{"formula": "Sn3STe2", "sg": "P-3m1", "xc": "DFT-PBE", "formation energy [eV per atom]": -0.31}
{"formula": "Hf1 N4 Nb1 Ti2", "sg": "P2/m, monoclinic", "case": "applied [100]–[010] shear of +1.5%", "xc": "DFT-PBE", "density of states within about 0.2 eV of the Fermi level [states/eV per atom]": 0.436, "energy relative to the unstrained cell [meV/atom]": 1.194, "shear stress [GPa]": 2.467}
{"formula": "Ge1 Ir1 Ni3 Si3", "sg": "Pm, monoclinic", "case": "biaxially strained by -0.75% in the (001) plane", "xc": "DFT-PBEsol", "density of states within about 0.2 eV of the Fermi level [states/eV per atom]": 0.274, "energy relative to the unstrained cell [meV/atom]": 1.485, "mean in-plane stress, positive in tension [GPa]": -2.342}
{"formula": "Ag2 Au1 Sn1", "sg": "P3m1, trigonal", "xc": "vdW-DF-cx", "density of states within about 0.2 eV of the Fermi level [states/eV per atom]": 0.293, "mean Fermi velocity [10⁵ m/s]": 11.62}
{"formula": "Mo1 Pt2", "sg": "Immm, orthorhombic", "xc": "DFT-PBE", "computed band gap [eV]": 0.00}
{"formula": "CaNi2P2", "sg": "I4/mmm", "xc": "MACE-MPA-0 (machine-learned potential)", "volume [Å³ per atom]": 14.3}
{"formula": "Pt1 Rh2 Ru3", "sg": "P3m1, trigonal", "case": "-3% biaxial strain in (0001), no Poisson relaxation", "xc": "DFT (LDA)", "density of states at the Fermi level [states/eV per atom]": 1.082, "mean in-plane stress, positive in tension [GPa]": -28.82}
{"formula": "As2 Br2 Mn1 V1", "sg": "Pm, monoclinic", "case": "pressurized to 1.5 GPa", "xc": "DFT-PBEsol", "density of states within about 0.2 eV of the Fermi level [states/eV per atom]": 0.547, "spin polarisation near the Fermi level [%]": -13.48, "largest spin moment on one atom [μB]": 2.708}
{"formula": "ScCu2GaO4", "sg": "P-3m1", "case": "-1.6% uniaxial strain along [0001]", "xc": "DFT-PBEsol", "lowest optical phonon at the zone centre (negative if imaginary) [cm⁻¹]": 35.27, "mean electronic relative permittivity": 6.026, "long-wavelength refractive index (mean over directions)": 2.455}
{"formula": "N4 Nb1 O4 Ta3", "sg": "Cm, monoclinic", "xc": "DFT-PBEsol", "mean electron effective mass [electron masses]": 1.20}
{"formula": "brannerite-type cadmium metavanadate", "case": "biaxially strained by +2% in the (010) plane", "observed": "CdV2O6 (C2/m): a = 9.359, b = 3.568, c = 6.98 Å (crystal structure determination, on the paper's own axes); unstrained CdV2O6 (C2/m): density 4280 kg/m³", "xc": "DFT-PBEsol", "lattice constant a [Å]": 9.564, "lattice constant b [Å]": 3.496, "lattice constant c [Å]": 7.090, "density [g/cm³]": 4.730, "mean distance to the nearest neighbour [Å]": 1.781, "shortest distance from V to its first shell of neighbours [Å]": 1.671}
{"formula": "Sc1 V1 Zn2", "sg": "P4/mmm, tetragonal", "xc": "SevenNet-l3i5 (machine-learned potential)", "bulk modulus [GPa]": 108}
{"formula": "L12 scandium trialuminide", "observed": "shear modulus 68.4 GPa (polycrystal, ultrasonic pulse echo), Young's modulus 164.2 GPa (polycrystal, ultrasonic pulse echo)", "xc": "DFT-PBE", "density of states within about 0.2 eV of the Fermi level [states/eV per atom]": 0.326, "shear modulus (Hill average) [GPa]": 68.82, "Young's modulus (Hill average) [GPa]": 163.1, "elastic constant C11 [GPa]": 175.5, "elastic constant C12 [GPa]": 41.69, "elastic constant C44 [GPa]": 70.13}
{"formula": "Ge5 Hf1 Si4", "sg": "Cm, monoclinic", "xc": "DFT-PBEsol", "remark": "doubtful: the gap is so narrow that the bands may be crossed or inverted", "computed band gap [eV]": 0.07}
{"formula": "beta-tellurium(VI) oxide", "case": "pressurized to 10 GPa", "xc": "PBE+D3(BJ)", "lowest optical phonon at the zone centre (negative if imaginary) [cm⁻¹]": 166.9}
{"formula": "elemental sulfur", "sg": "P3_221, trigonal", "observed": "S (Fddd): band gap 2.5 eV", "xc": "GW (G₀W₀@PBEsol)", "computed band gap [eV]": 4.52}
{"formula": "Co1 Ni1 Ru2 Si8", "sg": "Cm, monoclinic", "xc": "DFT (LDA)", "computed band gap [eV]": 0.00}
{"formula": "double perovskite barium iron molybdenum oxide", "observed": "a = 8.06 Å (double perovskite)", "xc": "DFT-PBEsol", "lattice constant a [Å]": 8.043, "density [g/cm³]": 6.669, "mean distance to the nearest neighbour [Å]": 2.138, "shortest distance from Ba to its first shell of neighbours [Å]": 2.844, "longest distance from Ba to its first shell of neighbours [Å]": 2.844}
{"formula": "Se1 Te1 Zr1", "sg": "P6_3mc, hexagonal", "xc": "r²SCAN+D3(BJ)", "computed smallest direct gap [eV]": 0.862}
{"formula": "NiAg2Al5", "sg": "Pmm2", "case": "+2.4% biaxial strain in the (001) plane", "xc": "EAM (force field)", "remark": "doubtful: it relaxed to a cell whose proportions differ from the given one's by over 8%", "volume [Å³ per atom]": 16.5}
{"formula": "TaSe2", "case": "sheet", "xc": "WC", "density of states within about 0.2 eV of the Fermi level [states/eV per atom]": 0.793}
{"formula": "Ga1 In1 Te2", "sg": "I4/mcm, tetragonal", "case": "uniaxial strain ε = +1.6% along [001]", "xc": "DFT-PBEsol", "energy relative to the unstrained cell [meV/atom]": 1.328, "uniaxial stress, positive in tension [GPa]": 0.956}
{"formula": "hafnium(IV) sulfide", "case": "freestanding sheet, uniaxial strain of +4% parallel to the shortest primitive vector, no Poisson relaxation", "xc": "revPBE", "computed band gap [eV]": 1.36}
{"formula": "La1 N1 O2 Ti1", "sg": "I2_12_12_1, orthorhombic", "xc": "SevenNet-l3i5 (machine-learned potential)", "formation energy [eV per atom]": -2.73}